Computed values

DFT (r2SCAN) gives CaMo6S8 (space group P-1) (non-spin-polarized) a density of 4.74 g/cm³, a cohesive energy per atom of 4.95 eV per atom and a DOS at EF of 0.15 per eV per atom.
DFT (r2SCAN) gives braggite (PdPt3S4) a shear modulus of 50 GPa and a Young modulus of 136 GPa.
DFT (PBE) gives Lu6FeSb2 (space group P-62m) a largest atom-resolved magnetic moment of 1.17 μB, a saturation magnetization of 0.04 T, an abs(P(EF)) of 39 % and an energetic preference for ferromagnetism over the lowest-lying alternative ordering of 10 meV per magnetic atom.
hybrid DFT (HSE06) gives LaBe2H7 (space group Pa-3) a theoretical direct band gap of 4.60 eV.
DFT (PBEsol) gives Bi4TeS2 (space group R3m) a density of 8.33 g/cm³ and a DOS at EF of 0.04 per eV per atom. Experiment gives Bi4TeS2 (joseite, R-3m) a density of 8.1 g/cm³.
DFT (r2SCAN) gives ZnCoMnTe3 (space group Imm2) a total magnetic moment per atom of 0.00 Bohr magnetons per atom.
hybrid DFT (HSE06) gives SrIBr (strontium bromide iodide) (space group Pnma) a theoretical band gap of 4.56 eV. In the lab, it shows an optical gap of 5.7 eV (78 K).
r²SCAN+rVV10 gives Tl3ScCl6 (space group P21/c) a total magnetic moment per atom of 0.00 Bohr magnetons per atom.